First-principles data

Task: estimate the HSE06 result for As2GaIn3Sb2 (No. 156).
Answer: calculated band gap 0.00 eV

Q: What does r2SCAN give for GaN3Sc2 (No. 11)?
A: The bulk modulus is 215 GPa.

Task: estimate the MACE-MPA-0 (machine-learned potential) result for Nb2Pd3Ta (No. 123).
Answer: lowest optical phonon at the zone centre (negative if imaginary) 67.28 cm⁻¹

Task: estimate the PBEsol result for BaLaSb2Zn2 (No. 164) (remark: doubtful).
Answer: resistivity times mean free path, ρλ (along c) 21.77 10⁻¹⁶ Ω m²

Task: estimate the r2SCAN result for InMg2NaSe4 (No. 8) (remark: doubtful).
Answer: hole mass (harmonic mean over directions) 1.224 m_e

Task: estimate the PBEsol result for chalcopyrite BCuSe2.
Answer: volume 16.6 Å³ per atom

Task: estimate the PBEsol result for Cd2HfSnO6 (R3) (+1.5% biaxial strain in the (0001) plane) (remark: without LO-TO splitting).
Answer: highest zone-center phonon frequency 709 cm⁻¹

Q: What does r2SCAN give for Bi2Sc3 (No. 166)?
A: The formation energy is -0.57 eV per atom.

Q: What does r2SCAN+D4 give for AgI5Na4 (No. 71)?
A: The volume is 32.0 Å³ per atom.

Task: estimate the optB88-vdW result for Ag2CuMo2 (No. 107) (at a pressure of 4 GPa).
Answer: density of states within about 0.2 eV of the Fermi level 0.696 states/eV per atom

Q: What does r2SCAN give for As2CuGa3Te2 (No. 115)?
A: The lowest optical phonon at the zone centre (negative if imaginary) is 50.36 cm⁻¹.

Task: estimate the r2SCAN result for Ti2O (dititanium oxide) (No. 58).
Answer: density 5.136 g/cm³, mean distance to the nearest neighbour 2.089 Å, lattice constant a 4.724 Å, lattice constant b 5.260 Å, lattice constant c 2.908 Å and mean distance from the Ti site to its 3 nearest neighbours 2.095 Å
As measured, Ti2O (hexagonal, P-3m1) has a density of 5 g/cm³ (X-ray density).

Q: What does HSE06 give for kesterite-type Cu2GeTe4Zn?
A: The calculated band gap is 0.69 eV.

Q: What does r2SCAN give for tetragonal diplatinum silicide (-2% axial strain in the [001] direction)?
A: The lowest optical phonon at the zone centre (negative if imaginary) is 148.6 cm⁻¹, the resistivity from phonons at 300 K (in the basal plane) is 4.911 μΩ cm, the resistivity from phonons at 300 K (along c) is 3.879 μΩ cm, the electron-phonon coupling constant λ is 0.296 and the electrons' mean free path at 300 K is 35.75 nm.
Measurements on Pt2Si (I4/mmm) find a resistivity of 35.2 μΩ cm (film, 295 K, four-point probe).

Q: What does PBEsol give for Li2O (lithia) (No. 62)?
A: The lowest optical phonon at the zone centre (negative if imaginary) is 161.2 cm⁻¹.

Task: estimate the PBEsol result for Pb5SnS2Te4 (Pm) (-2.4% biaxial strain in the (100) plane).
Answer: energy relative to the unstrained cell 8.147 meV/atom and mean in-plane stress, positive in tension -1.768 GPa